Task: estimate the HSEsol result for anti-La2O3-type Mg3Sb2.
Answer: calculated smallest direct gap 1.723 eV

Task: estimate the DFT (LDA) result for trigonal Al6AsP5 in P3m1 ((0001)-plane biaxial strain: -1%).
Answer: calculated smallest direct gap 2.120 eV

Task: estimate the SCAN result for tetragonal Al2O6PbZr in P4/mmm (with the lattice vectors of BaAl2ZrO6).
Answer: calculated smallest direct gap 2.950 eV

Q: What does B3PW91 give for half-Heusler HfPdSn?
A: The calculated smallest direct gap is 2.196 eV.

Q: What does GLLB-SC give for Sr2InVO6 in Fm-3m (+2.25% shear strain between [110] and [001])?
A: The calculated smallest direct gap is 3.221 eV.

Q: What does PBE0 give for ScBN2 in P3m1 (on the lattice of AlBN2)?
A: The calculated smallest direct gap is 3.617 eV.

Task: estimate the RPBE result for Al3PAs2 in Cmc21 (+3% uniaxial strain along [010]).
Answer: calculated smallest direct gap 1.746 eV

Q: What does DFT (PBEsol) give for Hf3ZrO8 in P-42m (+1% biaxial strain in the (001) plane)?
A: The calculated smallest direct gap is 4.228 eV.

Q: What does HSE06@PBE give for a 2D sheet of GeSe (germanium(II) selenide) (uniaxial Δa/a0 = +2.25% at fixed transverse dimensions, with a the shortest lattice vector)?
A: The calculated smallest direct gap is 1.342 eV.

Task: estimate the optB88-vdW result for tetragonal WS3 (tungsten(VI) sulfide) in P-42_1m.
Answer: calculated smallest direct gap 1.166 eV

Q: What does PBE0@PBE give for GeBiSb3Te7 in P3m1 (+1.5% biaxial strain in the (0001) plane, other dimensions held) (remark: doubtful: the step to a band edge, which was taken from another method's bands, may not hold here)?
A: The calculated smallest direct gap is 0.815 eV.

Task: estimate the DFT (PBEsol) result for tetragonal Ge2HfO6Sn in I4mm (under 6 GPa).
Answer: calculated smallest direct gap 2.485 eV

Task: estimate the hybrid DFT (HSE06) result for trigonal CdMgS2 in P3m1 (under 8 GPa).
Answer: calculated smallest direct gap 3.552 eV

Task: estimate the DFT (r2SCAN) result for Sn2GeSi5 in Pm.
Answer: calculated smallest direct gap 0.617 eV

Q: What does SCAN give for monoclinic GeSb2SeTe3 in Cm?
A: The calculated smallest direct gap is 0.202 eV.

Task: estimate the r2SCAN0 result for hexagonal ClGa2N in P-6m2.
Answer: calculated smallest direct gap 1.896 eV

Task: estimate the PBE0@PBE result for trigonal Al2As2GaP in P3m1.
Answer: calculated smallest direct gap 2.932 eV

Q: What does hybrid DFT (HSE06) give for a 2D sheet of MoSe4W (+1.2% in-plane uniaxial strain perpendicular to the shortest lattice vector)?
A: The calculated smallest direct gap is 2.042 eV.

Q: What does DFT (PBEsol) give for monoclinic MgO4Zn3 in Cm ((100)-plane biaxial strain: -2.4%)?
A: The calculated smallest direct gap is 1.221 eV.
In experiments on MgO4Zn3 (alloy, P63mc), the band gap is 3.83 eV (film, optical absorption).

Q: What does hybrid DFT (HSE06) give for orthorhombic GeSe2Sn in Pmc2_1?
A: The calculated smallest direct gap is 1.437 eV.

Task: estimate the HSE06@PBE result for monoclinic GeO4Si in P2_1.
Answer: calculated smallest direct gap 6.404 eV

Q: What does PBE0@PBE give for rhombohedral BaF4Pb in R-3m (with the lattice vectors of SrPbF4)?
A: The calculated smallest direct gap is 6.966 eV.

Q: What does PBE0 give for AuI in P42/ncm?
A: The calculated smallest direct gap is 3.022 eV.

Q: What does HSE06@PBE give for monoclinic LiYO2 in P21/c (-2.4% biaxial strain in the (001) plane)?
A: The calculated smallest direct gap is 5.851 eV.

Q: What does PBE+SOC give for LiAg3Cl2Br2 in P4mm (+2% uniaxial strain along [100], other dimensions held)?
A: The calculated smallest direct gap is 2.436 eV.

Q: What does HSE06@PBE give for Cs2PdI6 in I4/mmm?
A: The calculated smallest direct gap is 1.250 eV.

Task: estimate the HSE06@PBE result for Ru2GeSi in P21 (remark: doubtful: the k-points may have missed a band edge, or a crossing of bands).
Answer: calculated smallest direct gap 0.430 eV
As measured, RuSi0.5Ge0.5 (alloy, P213) has a band gap of 0.2 eV (electrical transport).

Task: estimate the GW (G₀W₀@PBE) result for SrTiO3 in P4mm.
Answer: calculated smallest direct gap 3.811 eV
Experiment gives SrTiO3 (cubic perovskite) a smallest direct gap of 3.75 eV (298 K, Gamma-Gamma).

Q: What does hybrid DFT (HSE06) give for hexagonal FH4P in P6_3mc?
A: The calculated smallest direct gap is 7.189 eV.

Task: estimate the WC result for tetragonal TiO2 (titanium(IV) oxide) in P4_2/nmc.
Answer: calculated smallest direct gap 2.521 eV
When TiO2 (anatase, I41/amd) is measured, the smallest direct gap is 3.5 eV.

Q: What does DFT (PBE) give for orthorhombic YCoO3 (yttrium orthocobaltite) in Pnma?
A: The calculated smallest direct gap is 0.344 eV.

Task: estimate the GW (G₀W₀@PBE) result for GaAl2As3 in P3m1 (-1.6% uniaxial strain along [1-100]).
Answer: calculated smallest direct gap 1.948 eV